{"formula": "Ba2ZrTiO6", "sg": "No. 225", "xc": "DFT-HSE06", "computed smallest valence-to-conduction band separation at the same k-point [eV]": 3.90, "bandgap calculated with spin–orbit coupling (SOC) [eV]": 3.88, "theoretical density [g/cm³]": 6.23, "ΔE vs. competing phases [meV per atom]": 1, "observed": "Ba2ZrTiO6 (alloy, Pm-3m): band gap = 3.3 eV (diffuse reflectance)"}